Calculated properties

| crystal | symmetry | case | method | remark | result | measured |
|---|---|---|---|---|---|---|
| rhombohedral VHfSi₂ | #166 | - | r2SCAN | - | density 7.689 g/cm³; mean distance to the nearest neighbour 2.525 Å; lattice constant a 4.051 Å; lattice constant c 13.02 Å; mean distance from the V site to its 6 nearest neighbours 2.451 Å | - |
| orthorhombic Ti₃HfO₈ | #71 | - | GFN1-xTB (tight binding) | - | volume 9.7 Å³ per atom | - |
| Fe3O4 | F-43m | - | PBEsol | - | lattice constant a 8.321 Å; density 5.338 g/cm³; mean distance to the nearest neighbour 1.924 Å | a = 8.394 Å (diffraction); Fe3O4 (magnetite, Fd-3m): density 5.2 g/cm³ (synthetic) |
| rhombohedral InAlN₂ | #160 | +1% biaxial strain in the (0001) plane | PET-OMAD-S (machine-learned potential) | - | volume 13.1 Å³ per atom | - |
| tetragonal ScYN₂ | #123 | +1% uniaxial strain along [110] | vdW-DF2 | - | volume 14.0 Å³ per atom | - |
| monoclinic GeSi₇ | #6 | +2.4% uniaxial strain along [001], other dimensions held | PBEsol | - | energy relative to the unstrained cell 6.368 meV/atom; uniaxial stress, positive in tension 4.125 GPa | - |
| monoclinic ZnPdSr₂Si₆ | #8 | - | PET-OMat-S (machine-learned potential) | - | volume 19.2 Å³ per atom | - |
| trigonal Zn₂NI | #156 | - | r2SCAN+D4 | - | hole mass (harmonic mean over directions) 0.236 m_e | - |
| YSc2Ga2N5 | R-3m | - | PBEsol | - | volume 11.0 Å³ per atom | - |
| Ba3ZrSn2O9 | Cmmm | - | LDA+U | - | volume 14.0 Å³ per atom | - |
| SnGeSi4N8 | Pm | +1.2% uniaxial strain along [100] | GFN1-xTB (tight binding) | - | calculated smallest direct gap 1.897 eV | - |
| Al4P3As | Amm2 | - | r2SCAN+D4 | - | volume 20.9 Å³ per atom | - |
| monoclinic Ni₄CoSi₁₀ | #12 | - | LDA | - | density of states within about 0.4 eV of the Fermi level 0.238 states/eV per atom | - |
| rhombohedral In₃GaMg₂O₈ | #166 | - | r2SCAN | - | calculated smallest direct gap 2.648 eV | - |
| monoclinic Zr₂SrBaO₆ | #6 | - | PBE | - | electron effective mass 0.56 electron masses | - |
| YInN2 | P-3m1 | - | PET-MAD-S 1.6+D3(BJ) (machine-learned potential) | - | volume 13.4 Å³ per atom | - |
| tetragonal BiGa₃Tl₃Li | #99 | +1.2% shear strain between [110] and [001] | SevenNet-0 (machine-learned potential) | - | energy relative to the unstrained cell -0.803 meV/atom; shear stress -0.035 GPa | - |
| monoclinic PtTiSe₄ | #10 | - | r2SCAN+D3(BJ) | doubtful: the gap is so narrow that the bands may be crossed or inverted | calculated smallest direct gap 0.289 eV | - |
| tetragonal GaMoAs | #107 | -1.6% biaxial strain in the (110) plane | PBEsol | - | density of states within about 0.2 eV of the Fermi level 0.207 states/eV per atom; mean Fermi velocity 3.546 10⁵ m/s; energy relative to the unstrained cell 9.947 meV/atom; mean in-plane stress, positive in tension -6.961 GPa | - |
| hexagonal Bi₃GaSc₂ | #187 | -2.25% biaxial strain in the (11-20) plane | PBE | - | strain normal to the (11-20) plane 3.759 % | - |
| tetragonal NiRu₂ | #129 | - | vdW-DF | - | density of states within about 0.2 eV of the Fermi level 1.293 states/eV per atom | - |
| V2O2Se | I41md | at 3 GPa | PBEsol | - | lattice constant a 5.513 Å; lattice constant c 8.751 Å; density 5.316 g/cm³; mean distance to the nearest neighbour 1.978 Å; shortest distance from V to its first shell of neighbours 1.874 Å; longest distance from V to its first shell of neighbours 1.877 Å | - |
| trigonal Ga₄PAsSb₂ | #156 | - | PET-MAD-S 1.6 (machine-learned potential) | without LO-TO splitting | highest zone-center phonon 352 cm⁻¹ | - |
| Ti₂Te₃S | - | atomically thin sheet, +3% biaxial strain in its plane | PBEsol | - | calculated band gap 0.00 eV | - |
| rhombohedral Al₇Au₃Lu | #167 | +1% uniaxial strain along [11-20] | r2SCAN | - | volume 17.7 Å³ per atom | unstrained Al7Au3Lu (R-3c): volume 17.52 Å³/atom (diffraction) |
| monoclinic Ag₂CO₃ | #11 | +4.5% biaxial strain in the (100) plane, other dimensions held | PET-OMAD-S+D3(BJ) (machine-learned potential) | without LO-TO splitting | highest zone-center phonon 1449 cm⁻¹ | - |
| tetrataenite (FeNi) | - | -0.75% uniaxial strain along [001] | LAK | - | magnetic moment 1.81 μB per atom | unstrained Fe0.5Ni0.5 (alloy, Fm-3m): saturation moment per atom 1.65 μB (magnetisation) |
| monoclinic La₄O₄SSe | #10 | +3.6% biaxial strain in the (001) plane | PBEsol | - | lattice constant a 7.235 Å; lattice constant b 4.175 Å; lattice constant c 6.766 Å; density 5.937 g/cm³; mean distance to the nearest neighbour 2.522 Å; shortest distance from Se to its first shell of neighbours 3.070 Å | - |
| ZrSiO4 | F-43m | - | PBE | - | volume 23.9 Å³ per atom | ZrSiO4 (I41/amd): volume 10.90 Å³/atom (diffraction) |
| antiperovskite Ni₂Fe₂N | #123 | -2.4% biaxial strain in the (001) plane | PBE | - | strain normal to the (001) plane 1.690 % | - |
| SnGeSb₄Se₈ | - | atomically thin sheet | LDA | - | electron affinity 4.84 eV | - |
| monoclinic Ti₄Zr₃N₇ | #12 | - | optB88-vdW | doubtful: it includes the strain energy of another functional's geometry | formation energy -1.91 eV per atom | - |